optB86b-vdW run on I4 Li2 Mg1 (Cmmm, #65), tellurium substitutional on iodine (5-fold site), 1 of 16 replaced finished: calculated largest E_g near the Fermi energy = 2.494 eV, calculated energy separation between the highest filled and lowest empty states = 0.208 eV
DFT (PBEsol) run on Cd5 Pb1 S2 Se4 (Cm, #8) finished: calculated largest E_g near the Fermi energy = 0.706 eV, calculated energy separation between the highest filled and lowest empty states = 0.706 eV
hybrid DFT (HSE06) run on B2 Cu1 O6 Sn1 (P-1, #2), neutral oxygen monovacancy (site 2 of 3), 30 atoms/cell finished: calculated largest E_g near the Fermi energy = 1.016 eV, calculated energy separation between the highest filled and lowest empty states = 0.355 eV, total spin magnetic moment of the cell = 1 μB, largest atomic spin magnetic moment = 0.797 μB
DFT (r2SCAN) run on O7 Si2 Sn1 Zn1 (C2/c, #15), gallium substitutional on zinc, 1 of 4 replaced finished: calculated largest E_g near the Fermi energy = 2.248 eV, calculated energy separation between the highest filled and lowest empty states = 0.453 eV
PBEsol+SOC run on ordered Mg0.625Zn0.375O (I4/mmm, #139), copper substitutional on magnesium (site 2 of 2), 1 of 10 replaced finished: calculated largest E_g near the Fermi energy = 0.649 eV, calculated energy separation between the highest filled and lowest empty states = 0.196 eV
HSE12 run on kesterite-type Cu2ZnGeS4 finished: calculated largest E_g near the Fermi energy = 2.305 eV, calculated energy separation between the highest filled and lowest empty states = 2.305 eV [observed: band gap 2.25 eV (single crystal, spectroscopic ellipsometry at room temperature)]
DD-RSH-CAM run on Sn4GeTe5 (I4), Pb substituting for Ge, 1 in 4 finished: calculated largest E_g near the Fermi energy = 0.652 eV, calculated energy separation between the highest filled and lowest empty states = 0.652 eV
hybrid DFT (HSE06) run on ordered Mg0.75Hg0.25Se (Pmn2_1, #31), zinc substitutional on mercury, 1 of 4 replaced finished: calculated largest E_g near the Fermi energy = 2.672 eV, calculated energy separation between the highest filled and lowest empty states = 2.672 eV
hybrid DFT (HSE06) run on O4 Sn1 Sr2 (P4_2/ncm, #138), selenium substitutional on oxygen (site 2 of 3), 1 of 16 replaced finished: calculated largest E_g near the Fermi energy = 3.006 eV, calculated energy separation between the highest filled and lowest empty states = 3.006 eV [observed: undoped O4 Sn1 Sr2 (Cmce): optical gap 4.6 eV (roughly, at an unstated temperature, by optical absorption)]
DD-r2SCANH run on Cl6 Po1 Rb2 (I4/m, #87) finished: calculated largest E_g near the Fermi energy = 5.564 eV, calculated energy separation between the highest filled and lowest empty states = 5.564 eV
vdW-DF-C09 run on ordered Hf0.75Zr0.25S1.75Se0.25 (Pm, #6) finished: calculated largest E_g near the Fermi energy = 0.754 eV, calculated energy separation between the highest filled and lowest empty states = 0.754 eV
HISS run on orthorhombic InS (Pnnm, #58) (remark: doubtful: it relaxed to a cell whose proportions differ from the given one's by over 8%) finished: calculated largest E_g near the Fermi energy = 3.093 eV, calculated energy separation between the highest filled and lowest empty states = 3.093 eV [observed: band gap 2.07 eV (β, orthorhombic, indirect)]
r2SCAN0 run on Al2 Ba1 O4 (P6_322, #182), arsenic substitutional on oxygen (5-fold site), As doping level: 3.12% (remark: doubtful) finished: calculated largest E_g near the Fermi energy = 2.731 eV [observed: Al2 Ba1 O4 (P63): optical gap 6.5 eV (roughly, at 10 K, by ultraviolet excitation spectroscopy, on a powder)]
DFT (r2SCAN) run on Fe2 O7 P2 (C2/m, #12) finished: calculated largest E_g near the Fermi energy = 1.292 eV, calculated energy separation between the highest filled and lowest empty states = 0.312 eV
MS2 run on Cd2 Mg1 S3 (P3m1, #156), aluminum substitutional on cadmium (site 4 of 4), 1 of 12 replaced finished: calculated largest E_g near the Fermi energy = 1.661 eV, calculated energy separation between the highest filled and lowest empty states = 0.000 eV
HSE06+D3(BJ) run on elpasolite Cs2NaLaCl6, potassium substitutional on sodium, 1 of 4 replaced finished: calculated largest E_g near the Fermi energy = 6.750 eV, calculated energy separation between the highest filled and lowest empty states = 6.750 eV